Simulation summary

DFT-LDA predicts that TaN (P6<sub>3</sub>/mmc) has a DOS within ~0.2 eV of E<sub>F</sub> of 0.259 states/eV per atom, a Fermi velocity averaged over the Fermi surface of 4.933 10⁵ m/s, a polycrystalline shear modulus in the Voigt-Reuss-Hill approximation of 227.5 GPa, a Hill-averaged Young's modulus of 567.1 GPa, a structural energy difference relative to the P-62m form of 209.3 meV atom⁻¹ and a Voigt-Reuss-Hill Poisson ratio ν<sub>VRH</sub> of 0.246. Experiment gives TaN (hcp) a Young's modulus of 575.6 GPa.
DFT (PBE) predicts that MgHgF<sub>4</sub> (Cmmm) ((100) biaxial strain, ε = +0.8%) has a static ε<sub>r</sub> of 8.4.
DFT-LDA gives ZnSe<sub>2</sub> (P6<sub>3</sub>/mmc) an energy relative to the pyrite phase of 277.7 meV atom⁻¹.
DFT-LDA gives MgTiO<sub>3</sub> (I4/mcm) (remark: doubtful) an orientationally averaged effective hole mass (harmonic average) of 0.713 m₀.
DFT (PBEsol) predicts that CsCl-type CuZr (uniaxial [110] strain of -1.6%) (remark: doubtful) has a uniaxial stress (tension positive) of -0.778 GPa.
DFT (PBEsol) predicts that TaVO5 (P21/m) (-1% uniaxial strain along [100]) has a volume per atom of 12.7 Å³ per atom. As measured, unstrained TaVO5 (Pnma) has a volume of 16.19 Å³/atom (diffraction).
PET-OMat-S (machine-learned potential) gives layered hexagonal AlN (P6<sub>3</sub>/mmc) (initial structure: P63/mmc) an energy relative to wurtzite of 114.6 meV atom⁻¹.
MACE-MPA-0+D3(BJ) (machine-learned potential) gives In<sub>4</sub>TeSe<sub>2</sub>S (R3m) a stiffness matrix element C44 of 7.20 GPa and a Voigt-Reuss-Hill Poisson ratio ν<sub>VRH</sub> of 0.280.
PET-OMAD-S (machine-learned potential) gives GeGa<sub>2</sub>Te<sub>4</sub> (I-4m2) a volume per atom of 26.6 Å³ per atom.
PET-MAD-S 1.6+D3(BJ) (machine-learned potential) gives Sn<sub>3</sub>S<sub>2</sub>Se<sub>4</sub> (R3) (P = 0.5 GPa) a volume per atom of 24.6 Å³ per atom.
DFT (PBEsol) predicts that B4 MgS ((0001) biaxial strain, ε = +0.8%) has an E(ε) − E(0) of 0.748 meV atom⁻¹ and an average in-plane normal stress (+ tensile, − compressive) of 0.666 GPa.
PBE+U predicts that Cs<sub>2</sub>AgFe<sub>3</sub>F<sub>12</sub> (C2/m) has a volume per atom of 17.5 Å³ per atom.
optB88-vdW gives TaAl<sub>3</sub> (Cmmm) a wavenumber of the lowest-lying optical phonon at the Brillouin zone centre (negative if imaginary) of 39.74 cm⁻¹.
DFT (PBEsol) predicts that FeCoPt (P3m1) (remark: doubtful) has an enthalpy of formation of 0.02 eV per atom.
DFT (PBE) gives TiCrSe<sub>3</sub> (R3c) a volume per atom of 20.2 Å³ per atom.
DFT (PBEsol) gives CdGeNSb (P3m1) a stiffness matrix element C44 of 8.88 GPa, a Voigt-Reuss-Hill Poisson ratio ν<sub>VRH</sub> of 0.350, a polycrystalline longitudinal elastic wave velocity v<sub>l</sub> of 3.866 km/s, a transverse sound velocity v<sub>t</sub> of the polycrystalline aggregate of 1.859 km/s and a Debye temperature Θ<sub>D</sub> from the average sound velocity of 220.9 K.